* CsCuO (I4₁/amd): DFT-r2SCAN volume 27.0 Å³/atom; vs experimental value: CsCuO (Ama2): volume 25.60 Å³/atom (diffraction)